Computed values

Q: What does DFT (LDA) give for IrCoPbO6 (P-31m) (remark: doubtful: it includes the strain energy of another functional's geometry)?
A: The formation enthalpy is -1.19 eV/atom.

Task: estimate the DFT-HSE06 result for neutral antisite phosphorus on the indium sublattice (P_In) (site 1 of 3) in monoclinic In3P2As (C2, no. 5) (36 atoms per supercell).
Answer: theoretical maximum gap around the Fermi energy 0.571 eV and theoretical HOMO-LUMO energy gap ΔEHL 0.571 eV

Task: estimate the DFT-r2SCAN result for monoclinic Ta5Nb3C4 (Cm, no. 8).
Answer: formation enthalpy -0.69 eV/atom

Task: estimate the DFT (LDA) result for monoclinic Sn3PtS8 (P2/m, no. 10) (remark: doubtful).
Answer: electron band mass 0.75 m_e

Q: What does DFT-r2SCAN give for neutral interstitial tantalum (Ta_i) in tetragonal tantalum phosphide (TaP) (I41md, no. 109) (36 atoms per supercell)?
A: The maximum atomic displacement in the host lattice is 1.665 Å.

Task: estimate the DFT-r2SCAN result for orthorhombic MoWGe2Si2 (Amm2, no. 38).
Answer: average bond length from Mo to its 10 closest atoms 2.660 Å

Task: estimate the WC result for the (11-20) surface of hexagonal CuTiGe (P63mc, no. 186) (thickness t = 8.1 Å).
Answer: electronic DOS in a window of about ±0.2 eV centered on the Fermi energy 0.742 states/eV per atom

Task: estimate the r²SCAN+D3(BJ)-ATM result for the (10-10) surface of trigonal CdZn2S3 (P31m, no. 157) (thickness t = 5.8 Å).
Answer: electron affinity (EA) 3.45 eV

Q: What does DFT-PBEsol give for a vanadium atom occupying a niobium lattice site in wolframite-type scandium niobate (x_V = 25%)?
A: The theoretical maximum gap around the Fermi energy is 2.462 eV and the theoretical HOMO-LUMO energy gap ΔEHL is 2.462 eV.
Experimentally, undoped ScNbO4 (monoclinic wolframite-type, P2/c) has a band gap of 4.8 eV (powder, UV-vis diffuse reflectance).

Task: estimate the DFT-PBEsol result for orthorhombic InAl5SbAs5 (Pmm2, no. 25).
Answer: volume per atom 24.7 Å³/atom

Task: estimate the DFT-r2SCAN result for N substituting for O (6-fold site) in Rb2LaNb2O7Cl (P4/mmm) (14.3% N).
Answer: unit cell dimension a 3.885 Å, unit-cell edge length c 15.23 Å, mean distance between the dopant and its 2 nearest neighbours 2.353 Å and change in cell volume per atom 0.997 %

Task: estimate the DFT-r2SCAN result for Ga substituting for Si in BaCo2Si2 (I4/mmm) (1 in 10).
Answer: unit cell dimension a 3.929 Å, unit-cell edge length c 12.17 Å, mean distance between the dopant and its 4 nearest neighbours 2.336 Å and change in cell volume per atom 0.516 %

Task: estimate the HISS result for a bismuth atom occupying a hafnium lattice site (Bi_Hf) in monoclinic Sr2HfPtO6 (C2/m, no. 12) (1/4 substitution) (remark: doubtful: the run may have ended in a false, metastable or unconverged electronic or spin state).
Answer: theoretical maximum gap around the Fermi energy 1.778 eV, theoretical HOMO-LUMO energy gap ΔEHL 0.000 eV, net spin magnetisation per cell 0.500 μB and maximum spin magnetic moment on a single atom 0.083 μB

Task: estimate the DFT (LDA) result for trigonal germanium telluride (GeTe) (P3m1, no. 156).
Answer: electronic DOS in a window of about ±0.2 eV centered on the Fermi energy 0.150 states/eV per atom and average Fermi velocity 4.741 10⁵ m/s

Task: estimate the HISS result for a (110) surface slab of EuIn4 (roughly 9 Å in thickness, outermost In sites occupied by Mg).
Answer: theoretical VBM–CBM gap 0.00 eV

Q: What does DFT-PBEsol give for monoclinic CaMg5Se6 (C2/m, no. 12)?
A: The compression modulus is 62 GPa.